Simulation summary

crystal	symmetry	functional	r2SCAN gap without the coupling [eV]	lab value
Cs2SnBr2Cl2	I4/mmm	r2SCAN meta-GGA	1.63	-
Ag<sub>4</sub>FS	P-1	r2SCAN meta-GGA	0.16	-
MgTe<sub>4</sub>Zn<sub>3</sub>	I-42m	r2SCAN meta-GGA	2.04	MgTe4Zn3 (alloy, F-43m): band gap 2.4 eV (UV-vis-NIR transmittance)
GaNbO<sub>4</sub>	I-4	r2SCAN meta-GGA	5.55	-
Ca6Pb2NF	Fm-3m	r2SCAN meta-GGA	0.42	-
AlBa<sub>2</sub>S<sub>5</sub>Sb	Pnma	r2SCAN meta-GGA	2.82	band gap 2.57 eV (powder, 295 K, diffuse reflectance)
C7H12O4	C2	r2SCAN meta-GGA	4.56	-
GaI<sub>4</sub>Y	C2/m	r2SCAN meta-GGA	1.39	-